Be$_{11}$CP$_6$ [R3] / r2SCAN+rVV10 / volume: 11.9 Å³/atom
Lu$_2$CoMnO$_6$ [P2$_1$/c] / r2SCAN+U / volume: 10.7 Å³/atom
CrTiO$_3$ [Cc] / r2SCAN+U (remark: the magnetic order is undecided) / largest atomic moment: 2.37 μB / magnetisation: 0.46 T / lead of parallel spins over the best other order: -39.2 meV per magnetic atom
kieserite-type MgSeO$_4$·H$_2$O / DFT-r2SCAN / volume: 10.7 Å³/atom
LiPF6 [P312] / r2SCAN0 / formation energy: -3.05 eV/atom [experiment: LiPF6 (R-3): formation enthalpy -2296 kJ/mol (298.15 K)]
In2AlI7 [P1] / r2SCAN+rVV10 / formation energy: -0.64 eV/atom
caesium metaperiodate [I4$_1$/a] / DFT-r2SCAN / formation energy: -0.75 eV/atom
Rb$_2$Hg$_2$PdCl$_8$ [C2/m] / DFT-PBE / density: 3.89 g/cm³ / energy above competing phases: -7 meV/atom / cohesive energy: 2.40 eV/atom
rutile VO2 [P42/mnm] / constrained RPA (on PBEsol's bands without spin) / repulsion U in the frontier d bands by constrained RPA: 3.2 eV / Hund's coupling J in the frontier d bands by constrained RPA: 0.42 eV / ratio U/W of the frontier d bands by constrained RPA: 0.54 / ratio of the cost of moving an electron between two ions to its orbitals' spread by hopping: 1.49
KCaPt4Si2 [P4/mmm] / DFT-r2SCAN / volume: 22.4 Å³/atom
Tl2Ag3ScSe4 [P42/nnm] / r2SCAN+rVV10 / formation energy: -0.66 eV/atom
Sc(OH)$_2$Br [C2/m] / DFT-r2SCAN / magnetic moment: 0.00 μB/atom
AgHgSBr [Pmma] / r2SCAN+D3 / volume: 26.3 Å³/atom [experiment: volume 26.49 Å³/atom (diffraction)]
U$_2$CoOs [C2], no spin / DFT-r2SCAN / density: 18.04 g/cm³ / cohesive energy: 6.05 eV/atom / states at Fermi level: 0.93 per eV per atom
Sillén-type BaBiO2Br [Cmcm] / r2SCANh / formation energy: -2.14 eV/atom
Ba$_2$AuIrO$_6$ [I4/m] / DFT-r2SCAN / magnetic moment: 0.00 μB/atom